Calculated properties

PBEsol gives CaO6SbTa (No. 216) a mean atomic volume of 13 Å3/atom.
PET-OMat-S (machine-learned potential) predicts that Pd3Sn (No. 221) (using the Ti3Sn cell parameters) has a speed of sound (longitudinal, polycrystalline) of 3.694 km/s, a v_t (polycrystal) of 1.967 km/s and a Debye temperature from elastic wave velocities of 249.8 K.
PBE predicts that Co6Dy3In5 (No. 71) has a lattice parameter a of 4.301 Å, a b of 9.599 Å and a c-axis length of 12.64 Å.
PBE+D3 predicts that TeZn (No. 180) (remark: without LO-TO splitting) has a highest phonon wavenumber at q = 0 (without LO–TO splitting) of 206 cm^-1. Measurements on TeZn (F-43m) find a highest zone-centre phonon of 176.8 cm⁻¹ (inelastic neutron scattering at room temperature).
PBEsol gives Fe3Ni2 (P4/mmm) (+1% biaxial strain in the (001) plane) a net spin moment of 1.7 μB/atom. As measured, unstrained Fe0.6Ni0.4 (alloy, Fm-3m) has a saturation moment per atom of 1.673 μB (5 K, SQUID magnetometry).
PBEsol predicts that SrPt2 (Fd-3m) has a lowest zone-center optical phonon frequency (negative if imaginary) of 84.45 cm^-1.
PW91 gives Cl6K2Sn (No. 225) (+2.4% strain along the [110] axis, no transverse cell relaxation) (remark: doubtful) a directional harmonic mean hole mass ⟨1/m_h*⟩⁻¹ of 1.698 m_0.
WC gives As2In4NP (No. 6) (ordered Pm structure with 62% unlike-atom pairs) a calculated energy gap of 0.0 eV.
LDA gives Rh (Fm-3m) a N(E) within ~0.2 eV of E_F of 1.256 states/eV per atom and an average band velocity magnitude at E_F of 6.268 10⁵ m/s.
LDA gives 3R-MoSe2 a lowest zone-center optical phonon frequency (negative if imaginary) of 172.5 cm^-1.
PET-OMAD-S (machine-learned potential) gives AlN4Y3 (No. 156) a B_0 of 107 GPa.
PBEsol gives Pt5Al3 (Pbam) a distance from Pt to its farthest first-shell neighbor of 3.241 Å.